Calculated properties

compound	space group	system	functional	remark	result	experiment
monoclinic BiSb<sub>3</sub>Te<sub>6</sub>	Cm	atomically thin sheet, 1 layer thick	HSE06	-	theoretical E<sub>gap</sub> 1.11 eV	bulk BiSb3Te6 (alloy, R-3m): band gap 0.17 eV (FTIR absorption edge)
orthorhombic Pb<sub>4</sub>Au<sub>3</sub>PdNa<sub>4</sub>	C222	-	PET-OMat-S (machine-learned potential)	-	enthalpy of formation -0.26 eV atom⁻¹	-
ε-FeSi	P213	(001) surface, 4.4 Å film	PBEsol	doubtful	nearest-neighbor distance averaged over all atoms 2.295 Å; distance between the top and bottom atomic planes of the slab 2.920 Å; shortest interatomic contact 2.279 Å	-
trigonal Ge<sub>2</sub>SiC	P3m1	(11-20) face, 8.8 Å thick film	WC	-	vacuum work function 4.61 eV	-
L12 FePd<sub>3</sub>	Pm-3m	(111) face, 9.0 Å thick film	MEAM (force field)	-	γ<sub>surf</sub> 1.78 J m-2	-
Ta5V	P2/m	-	PBE	-	density of states N(E) averaged over approximately E<sub>F</sub> ± 0.4 eV 1.361 states/eV per atom	-
monoclinic Sb<sub>4</sub>SeTe<sub>5</sub>	Cm	-	PET-OMat-S (machine-learned potential)	-	lowest zone-center optical phonon frequency (negative if imaginary) 38.02 cm^-1	-
monoclinic ZrHfO<sub>4</sub>	Pc	(010) face, 5.0 Å thick film	PBEsol	-	γ<sub>surf</sub> 1.71 J m-2	-
monoclinic Mg<sub>6</sub>P<sub>2</sub>SbAs	C2/m	-	r2SCAN	-	density of states N(E) averaged over approximately E<sub>F</sub> ± 0.4 eV 0.068 states/eV per atom	-
monoclinic HfSSe	P2/m	atomically thin sheet, 2-layer	PBE+D3(BJ)	-	theoretical E<sub>gap</sub> 0.49 eV	-
Cd2HgSeTe2	P3m1	(11-20) surface, 6.8 Å film	PBEsol	-	γ<sub>surf</sub> 0.25 J m-2	-
cubic Ni<sub>4</sub>FeCrS<sub>8</sub>	F-43m	-	AM05	doubtful: it includes the strain energy of another functional's geometry	mixing energy relative to FeNi<sub>2</sub>S<sub>4</sub> and CrNi<sub>2</sub>S<sub>4</sub> in the Fd-3m structure 7.250 meV atom⁻¹	-
Cu2O	Pn-3m	-	MACE-MPA-0 (machine-learned potential)	-	mean atomic volume 13.2 A^3/atom	volume 12.97 Å³/atom (diffraction)
tetragonal BiOCl	P4/nmm	atomically thin sheet, 1 layer thick	HSE06@PBE	-	E<sub>vac</sub> − E<sub>CBM</sub> 4.39 eV	-
trigonal Cd<sub>6</sub>Se<sub>5</sub>Te	P3m1	substitutional In impurity at the Cd site (site 3 of 6), 1/18 substitution	PBE	doubtful: the moment doesn't fit the electron count, so bands are partly filled on this k-mesh	theoretical E<sub>gap</sub> (HOMO-LUMO) 0.000 eV	-
rhombohedral Sn<sub>4</sub>C<sub>3</sub>Ge	R3m	(11-20) face, 5.7 Å thick film	PBE+D3(BJ)	doubtful	density of states N(E) averaged over approximately E<sub>F</sub> ± 0.2 eV 0.190 states/eV per atom	-
rhombohedral LiHF<sub>2</sub>	R-3m	-	PBEsol	-	mean atomic volume 8.4 A^3/atom	-
Co2NiSi6	I4/mmm	(101) surface, 3.7 Å film	PBEsol	doubtful: it includes the strain energy of another functional's geometry	γ<sub>surf</sub> 1.93 J m-2	-
trigonal Zn<sub>2</sub>SeTe	P3m1	(11-20) face, 8.4 Å thick film	r2SCAN	-	γ<sub>surf</sub> 0.26 J m-2	-
orthorhombic Ti<sub>3</sub>ZrSi<sub>4</sub>	Cmc2<sub>1</sub>	-	PBE	-	cell parameter a 7.376 Å; unit-cell edge length b 10.20 Å; c-axis lattice parameter 6.679 Å	-
monoclinic Nb<sub>2</sub>InScS<sub>4</sub>Se<sub>4</sub>	Cm	atomically thin sheet, 2-layer	PBE+D3(BJ)	-	density of states N(E) averaged over approximately E<sub>F</sub> ± 0.2 eV 0.176 states/eV per atom	-
Mg4TiN4	P-43m	-	PBE	-	cell parameter a 4.844 Å	-
tetragonal Si<sub>5</sub>GeN<sub>8</sub>	I-4	-	PET-OMat-S (machine-learned potential)	-	mean atomic volume 10.1 A^3/atom	-
monoclinic Ge<sub>7</sub>Si<sub>5</sub>	Cm	substitutional In impurity at the Si site (site 5 of 5), In doping level: 10%	r2SCAN	-	theoretical E<sub>gap</sub> (HOMO-LUMO) 0.000 eV	-
wurtzite AlN	P63mc	neutral Al vacancy, 36-atom cell	PBE	-	theoretical width of the largest electronic gap close to E<sub>F</sub> 3.105 eV; theoretical E<sub>gap</sub> (HOMO-LUMO) 0.354 eV	undoped AlN (hexagonal, P63mc): band gap 6.0 eV
InScSb<sub>2</sub>Te<sub>6</sub>	-	neutral Te monovacancy (site 3 of 6) in a sheet, simulation box of 20 atoms	PBEsol	doubtful	vacuum work function 4.30 eV	-
rhombohedral Zr<sub>2</sub>CN	R-3m	(11-20) face, 4.9 Å thick film	PBEsol	-	density of states N(E) averaged over approximately E<sub>F</sub> ± 0.2 eV 0.411 states/eV per atom	-
Sr2SnBiP2	P4mm	(110) surface, 12.6 Å film	PBE	-	density of states N(E) averaged over approximately E<sub>F</sub> ± 0.2 eV 0.324 states/eV per atom	-
trigonal HfSTe	P3m1	atomically thin sheet, 4-layer	PBE+D3(BJ)	-	cleavage energy E<sub>cl</sub> 0.45 J m-2	-
hexagonal Re	P6<sub>3</sub>/mmc	(10-10) face, 9.6 Å thick film	PBEsol	-	vacuum work function 4.54 eV	Re (hcp, P63/mmc): work function 4.72 eV
pyrite-type RhTe<sub>2</sub>	-	(001) face, 6.4 Å thick film	PBEsol	-	vacuum work function 4.62 eV	-
zinc-blende GaP	F-43m	-	GFN1-xTB (tight binding)	-	Voigt–Reuss–Hill shear modulus 38.45 GPa; VRH Young's modulus 97.35 GPa; elastic stiffness coefficient c<sub>11</sub> 105.4 GPa; elastic stiffness coefficient c<sub>12</sub> 51.16 GPa; elastic stiffness coefficient c<sub>44</sub> 48.57 GPa; VRH Poisson's ratio 0.266	shear modulus 56 GPa (polycrystal, 298 K), Young's modulus 139 GPa (polycrystal, 298 K), C11 141.2 GPa (single crystal, 300 K), C12 62.53 GPa (zincblende, single crystal, 300 K, n-type, 1-8e16 cm-3), C44 70.47 GPa (zincblende, single crystal, 300 K, n-type, 1-8e16 cm-3), Poisson's ratio 0.305 (298 K)